Simulation summary

Crystal  Space group  Case  Functional  Remark  Result  experiment
Li2O  Pnma  +1% uniaxial strain along [010], other dimensions held  r²SCAN+D4  without LO-TO splitting  highest zone-center phonon 686 cm-1  unstrained Li2O (antifluorite, Fm-3m): highest zone-centre phonon 520 cm⁻¹ (powder, Raman spectroscopy)
Ca5Te3SSe  Cm, no. 8  -  DFT-PBEsol  -  lowest optical phonon at the zone centre (negative if imaginary) 63.72 cm⁻¹  -
Bi2OS2  P4/nmm, no. 129  +2% biaxial strain in the (001) plane  HSE06+D3  -  lowest optical phonon at the zone centre (negative if imaginary) -85.65 cm⁻¹  -
Ba2ZnGe  Fm-3m, no. 225  on the lattice of Ba2ZnSn  MS2  -  density of states within about 0.2 eV of the Fermi level 0.118 states/eV per atom  -
MgCd3S3Se  Pm, no. 6  -  DFT (LDA)  -  formation energy -0.86 eV/atom  -
fluorite-type NiSi2  -  +2% biaxial strain in the (001) plane  DFT-PBEsol  -  resistivity times mean free path, ρλ (in the basal plane) 12.34 10⁻¹⁶ Ω m²; resistivity times mean free path, ρλ (along c) 14.57 10⁻¹⁶ Ω m²; energy relative to the unstrained cell 4.682 meV/atom; mean in-plane stress, positive in tension 2.744 GPa  -
YNiAuZn  R3m  +2.25% biaxial strain in the (0001) plane, other dimensions held  DFT-r2SCAN  -  lowest optical phonon at the zone centre (negative if imaginary) 83.84 cm⁻¹  -
L12 ScRh3  -  -  DFT-r2SCAN  -  density of states within about 0.2 eV of the Fermi level 0.807 states/eV per atom; mean Fermi velocity 4.381 10⁵ m/s  -
CuZnGe  F-43m, no. 216  -  DFT (LDA)  -  density of states within about 0.2 eV of the Fermi level 0.311 states/eV per atom; mean Fermi velocity 10.91 10⁵ m/s  -
Ag2ZnPbS4  I-4, no. 82  -1% biaxial strain in the (001) plane  DFT-HSE06  -  volume 23.8 Å³/atom  -
BaMn2Sn2  I4/mmm  -  r²SCAN-L  -  density of states within about 0.2 eV of the Fermi level 0.308 states/eV per atom; largest spin moment on one atom 3.873 μB  -
Cd2Hg2SeS2Te  Pm, no. 6  +2% uniaxial strain along [010]  SevenNet-l3i5 (machine-learned potential)  without LO-TO splitting  highest zone-center phonon 239 cm-1  -